MACE-MPA-0 (machine-learned potential) gives CdZn₃SeTe₃ in #156 (under 1.5 GPa pressure) (remark: without LO-TO splitting) a top optical phonon of 191 cm-1.

r²SCAN+rVV10 gives clausthalite (lead monoselenide) (remark: without LO-TO splitting) a top optical phonon of 53 cm-1. Measurements on it find a zone-centre TO phonon of 5.4 meV (far-infrared reflection).

GFN1-xTB (tight binding) predicts that Al₅P₄Sb in #82 (remark: without LO-TO splitting) has a top optical phonon of 414 cm-1.

PET-MAD-S 1.6 (machine-learned potential) gives Ge7C in P3m1 (remark: without LO-TO splitting) a top optical phonon of 618 cm-1.

SevenNet-l3i5 (machine-learned potential) predicts that Al₃InP₄ in #215 (+0.5% biaxial strain parallel to (001)) (remark: without LO-TO splitting) has a top optical phonon of 390 cm-1.

DFT (PBE) gives PbSnTe₂ in #166 (remark: without LO-TO splitting) a top optical phonon of 106 cm-1. In the lab, Pb0.5Sn0.5Te (alloy, cubic rocksalt, Fm-3m) shows a highest zone-centre phonon of 41.13 cm⁻¹ (300 K, inelastic neutron scattering).

DFT (PBEsol) gives elemental ruthenium (-1% biaxial strain parallel to (0001)) (remark: without LO-TO splitting) a top optical phonon of 266 cm-1.

EAM (force field) gives Pt₃Ag₅ in #6 (remark: without LO-TO splitting) a top optical phonon of 190 cm-1.

DFT (PBEsol) gives soda niter (NaNO₃) (-1.2% biaxial strain parallel to (0001)) (remark: without LO-TO splitting) a top optical phonon of 1414 cm-1. Measurements on NaNO3 (R-3c) find a highest zone-centre phonon of 1384 cm⁻¹ (powder, film, micro-Raman).

PET-OMAD-S+D3(BJ) (machine-learned potential) predicts that rutile TiO2 in P42/mnm (remark: without LO-TO splitting) has a top optical phonon of 799 cm-1. As measured, it has a highest zone-centre phonon of 826 cm⁻¹ (rutile, single crystal, B2g mode).

DFT (PBE) gives GaAlPSb in #160 (remark: without LO-TO splitting) a top optical phonon of 367 cm-1.

MACE-MPA-0+D3(BJ) (machine-learned potential) gives CaAl₂ZrO₆ in #123 (remark: without LO-TO splitting) a top optical phonon of 843 cm-1.

DFT-LDA predicts that lithium hexafluoroaurate in #148 (remark: without LO-TO splitting) has a top optical phonon of 626 cm-1.

MACE-MPA-0 (machine-learned potential) gives a sheet of WMoS4 (remark: without LO-TO splitting) a top optical phonon of 443 cm-1.

DFT (PBE) gives SiGe₃ in #115 (+1.2% biaxial strain parallel to (001)) (remark: without LO-TO splitting) a top optical phonon of 375 cm-1.

DFT-LDA gives PbBrI in P3m1 (+1.6% biaxial strain in the (0001) plane, other dimensions held) (remark: without LO-TO splitting) a top optical phonon of 127 cm-1.

DFT (PBEsol) gives Al₄PSb₃ in #25 (+1% biaxial strain parallel to (001)) (remark: without LO-TO splitting) a top optical phonon of 389 cm-1.

MACE-MPA-0 (machine-learned potential) predicts that PbTi₂GeO₆ in #99 (remark: without LO-TO splitting) has a top optical phonon of 817 cm-1.

GFN1-xTB (tight binding) predicts that B20 cobalt monosilicide in #198 (+1% biaxial strain parallel to (001)) (remark: without LO-TO splitting) has a top optical phonon of 405 cm-1. In the lab, unstrained CoSi (P213) shows a highest zone-centre phonon of 420 cm⁻¹ (single crystal, infrared reflectivity).

DFT-LDA gives B2 YRh (remark: without LO-TO splitting) a top optical phonon of 151 cm-1.

PET-OMat-S (machine-learned potential) predicts that Ca₂Ti₂MnO₈ in #12 (-1% biaxial strain parallel to (001)) (remark: without LO-TO splitting) has a top optical phonon of 667 cm-1.

DFT (PBEsol) predicts that InAlN₂ in #8 (remark: without LO-TO splitting) has a top optical phonon of 699 cm-1.

rVV10 predicts that Al₂AsSb in #160 (remark: without LO-TO splitting) has a top optical phonon of 340 cm-1.

PBE+D3(BJ) gives WSnS₄ in #187 (remark: without LO-TO splitting) a top optical phonon of 402 cm-1.